Compound; Space group; Method; Cell volume per atom [Å³/atom]; measured
Rb₄NaLi₃O₄; Cm, #8; r2SCAN+rVV10; 16.9; -
LaNi₄Rh; Cmmm, #65; DFT (r2SCAN); 14.7; -
brannerite CeTi₂O₆; -; r2SCAN+rVV10; 12.3; CeTi2O6 (C2/c): volume 12.28 Å³/atom (diffraction)
Na2Pd2In; P-3m1; r2SCAN+rVV10; 21.5; -
CaCu5-type LaCo5; P6/mmm; DFT (r2SCAN); 14.7; volume 14.96 Å³/atom (diffraction)
DyTiFe11; Imm2; DFT (r2SCAN); 13.4; -
K3Ta(O2)4; I-42m; r2SCAN+rVV10; 14.6; -
P₃N₃F₆; Pnma, #62; r2SCAN+rVV10; 13.8; volume 15.39 Å³/atom (diffraction)
Sc₆CoTe₂; P6̄2m, #189; r2SCAN+rVV10; 21.4; -
Cs3Cu2Cl5; Pnma; r2SCAN+rVV10; 30.6; volume 31.67 Å³/atom (diffraction)
VAgAl; P4/nmm, #129; DFT (r2SCAN); 15.1; -
Rh₃SnBi; P6̄m2, #187; r2SCAN+rVV10; 18.3; -
Tb₄Ru₇Si₆; Im3̄m, #229; DFT (r2SCAN); 16.5; -
Tl₄TiO₄; C2, #5; r2SCAN+rVV10; 18.7; -
Y₂CI₂; P3̄m1, #164; r2SCAN+rVV10; 27.0; -
Cs4Li4Cu2Ga2Se5S3; C2; DFT (r2SCAN); 25.1; -
CsRbNi₉In₁₁; R3m, #160; r2SCAN+rVV10; 21.0; -
RbCuWTe₄; I4̄, #82; r2SCAN+rVV10; 33.1; -
Th₃Ge₅; P6̄2m, #189; DFT (r2SCAN); 23.3; -
Ba2CoSbO6; Amm2; r2SCAN+U; 13.6; -
MnTa₁₂Mo₁₁O₄₈; Fmmm, #69; r2SCAN+U; 11.9; -
LiCuO₂; P2₁/c, #14; DFT (r2SCAN); 8.9; -
Lu₂Co₂I; P6₃/mmc, #194; DFT (r2SCAN); 22.3; -
Li₆PbZnGa₄F₂₄; P312, #149; r2SCAN+rVV10; 10.2; -